| Compound | Space group | System | Method | Remark | Result | measured |
|---|---|---|---|---|---|---|
| LaTaO4 | Cmc21, orthorhombic | (001) in-plane biaxial strain of +1% | LDA | - | volume per atom 13.3 A^3/atom | unstrained LaTaO4 (Cmc21): volume 13.63 Å³/atom (diffraction) |
| Al3P2As | P3m1, trigonal | ε_[0001] = -3.6%, uniaxial | r2SCAN+D3(BJ)-ATM | - | energy relative to the unstrained structure 14.18 meV atom⁻¹; uniaxial stress (tension positive) -5.779 GPa | - |
| IrIn2 | Fddd, orthorhombic | (010) in-plane biaxial strain of -0.8% | SevenNet-0 (machine-learned potential) | - | energy relative to the unstrained structure 0.416 meV atom⁻¹; average in-plane stress (tensile positive) -0.390 GPa | - |
| ScZnAlO4 | R3m | - | PBEsol | - | incompressibility 185 GPa | - |
| Li2TaNbO6 | C2, monoclinic | - | PBE | without LO-TO splitting | highest-frequency Γ mode without LO–TO splitting 748 cm^-1 | - |
| YScFe4 | F-43m | -1.5% biaxial strain in the (001) plane, other dimensions held | PBEsol | - | total magnetic moment per atom 0.86 Bohr magnetons per atom | - |
| paraelectric LiNbO3 | - | - | SevenNet-0 (machine-learned potential) | - | lowest optical phonon frequency at Γ (imaginary shown as negative) -206.9 cm^-1 | - |
| Hg4Sn2S4TeSe | Amm2, orthorhombic | - | PET-OMAD-S (machine-learned potential) | - | GH 19.60 GPa; polycrystalline Young's modulus (Hill) 52.84 GPa; Hill-averaged Poisson ratio 0.348; longitudinal sound velocity vl (polycrystalline) 3.189 km s⁻¹; polycrystalline shear wave velocity 1.539 km s⁻¹; Debye temperature from elastic constants 181.2 K | - |
| Ti3NbN4 | P4/mmm | -1.2% uniaxial strain along [110] | SevenNet-l3i5 (machine-learned potential) | - | energy relative to the unstrained structure 2.012 meV atom⁻¹; uniaxial stress (tension positive) -5.558 GPa | - |
| TiTaCV | R3m, rhombohedral | - | MACE-MPA-0 (machine-learned potential) | without LO-TO splitting | highest-frequency Γ mode without LO–TO splitting 579 cm^-1 | - |
| TlSbTe2 | P4/mmm, tetragonal | - | PET-OMat-S (machine-learned potential) | - | formation energy 0.05 eV/atom | - |
| Ti6AlSiC4 | P-6m2, hexagonal | under 8 GPa | r2SCAN+rVV10 | - | DOS within ~0.4 eV of EF 0.285 states/eV per atom | - |
| NaLiSe2 | P63/mmc | - | PBEsol | - | volume per atom 21.5 A^3/atom | - |
| MgCdSiGeO6 | R3, rhombohedral | biaxially strained by +2.25% in the (0001) plane, cell otherwise fixed | HSE06@PBE | - | computed band gap Eg 4.04 eV | - |
| SiGe | Pmma | - | GFN1-xTB (tight binding) | - | volume per atom 23.1 A^3/atom | - |
| B2 TiRu | - | (001) in-plane biaxial strain of -0.8% | PET-OMAD-S (machine-learned potential) | without LO-TO splitting | highest-frequency Γ mode without LO–TO splitting 223 cm^-1 | - |
| ordered In0.75Ga0.25P | P-43m, cubic | - | PET-OMAD-S (machine-learned potential) | without LO-TO splitting | highest-frequency Γ mode without LO–TO splitting 326 cm^-1 | - |
| VW4Ge3Si7 | Cm, monoclinic | (100) in-plane biaxial strain of -3.6% | PBEsol | - | computed band gap Eg 0.00 eV | - |
| Li2CO3 | C2/m, monoclinic | - | PBEsol | - | average distance from the Li site to its first coordination shell 2.491 Å | - |
| V3Mn3Sn2 | Pm, monoclinic | ε_[010] = +2%, uniaxial | SCAN | doubtful | DOS within ~0.2 eV of EF 0.667 states/eV per atom; spin polarization near the Fermi level 9.66 %; largest on-site spin moment 3.019 Bohr magnetons | - |
| CrFeRh2 | I4/mmm, tetragonal | - | rVV10 | doubtful | total magnetic moment per atom 0.25 Bohr magnetons per atom | - |
| rutile TiO2 | P42/mnm | -1.5% biaxial strain in the (100) plane | PET-OMat-S (machine-learned potential) | - | energy relative to the unstrained structure 5.047 meV atom⁻¹; average in-plane stress (tensile positive) -4.982 GPa | - |
| InCuH2O2 | C2 | - | PBEsol | - | volume per atom 11.4 A^3/atom | - |
| NaBiSSe | I41md | -1.5% biaxial strain in the (110) plane | PBEsol | doubtful: the k-points may have missed a band edge, or a crossing of bands | computed band gap Eg 0.58 eV | - |
| Cs2HfTiBr6 | P-3m1 | - | WC | - | total magnetic moment per atom 0.19 Bohr magnetons per atom | - |
| InF | Fm-3m, cubic | - | rVV10 | - | CBM effective mass 0.19 m_e | - |
| ordered Zr0.8Ti0.2O2 | R-3m, rhombohedral | - | rigid-ion Morse (force field) | - | elastic tensor component C44 223.4 GPa; Hill-averaged Poisson ratio 0.291; longitudinal sound velocity vl (polycrystalline) 8.958 km s⁻¹; polycrystalline shear wave velocity 4.863 km s⁻¹; Debye temperature from elastic constants 730.4 K | - |
| Fe14CoNi | Cmmm, orthorhombic | - | EAM (force field) | - | incompressibility 170 GPa | - |
| Mg3CdZn2O6 | P3m1, trigonal | ε_[11-20] = -1%, uniaxial | SevenNet-l3i5 (machine-learned potential) | - | volume per atom 13.0 A^3/atom | - |
| TiSnS2Se2 | P2/m | -3% biaxial strain in the (100) plane, other dimensions held | PBE+D3(BJ) | - | computed band gap Eg 0.00 eV | - |
| Ca2HfSnO6 | Amm2 | - | r2SCAN | - | computed band gap Eg 4.03 eV | - |
| SrBaHf2O6 | P4/mmm | +0.8% biaxial strain in the (110) plane | PBE | - | computed direct gap Eg,dir 3.819 eV | - |